Simulation summary

compound & symmetry & case & method & mean atomic volume [Å³/atom] & experiment \\
\hline
trigonal carborundum & P3m1 & +2% uniaxial strain along [1-100] & LDA & 10.3 & unstrained SiC (27-layer polytype, R3m): volume = 10.34 Å³/atom (diffraction) \\
gamma′-tetracobalt nitride & - & - & MACE-MPA-0 (machine-learned potential) & 10.1 & - \\
SrY2Cl8 & P4/mmm & - & PBEsol & 26.2 & - \\
Zr2Co2Sn & P4/mbm & - & r2SCAN & 16.8 & - \\
monoclinic Cs₄In₄Po₃Te & Cm & - & r2SCAN & 44.9 & - \\
PtNiF2 & R-3m & +2.4% biaxial strain in the (0001) plane & rev-vdW-DF2 & 14.7 & - \\
cubic Be₃HgS₄ & P-43m & - & PBEsol+D3(BJ) & 16.3 & - \\
ReNi4 & I4/m & - & HISS+SOC & 10.9 & - \\
cubic PbCuTiH₆ & F-43m & - & PET-OMat-S (machine-learned potential) & 11.1 & - \\
triclinic Y₄N₂STeSe & P-1 & P-1 order with 60% unlike pairs & HSE06 & 23.1 & - \\
RbTlSc2S4 & P-6m2 & - & SevenNet-0 (machine-learned potential) & 24.2 & - \\
CrB-type scandium monosilicide & - & at 4 GPa & MS1 & 17.7 & - \\
tetragonal Ca₄AsSe₂Cl & I4/mmm & - & HSE06 & 26.2 & - \\
tetragonal Sr₂Pd₃MgBi₄ & P-4m2 & - & mBEEF & 25.9 & - \\
Co3AgCu2 & P3m1 & - & EAM (force field) & 12.6 & - \\
Si6CSn4Ge & P1 & -1.5% biaxial strain in the (010) plane & PBEsol & 21.8 & - \\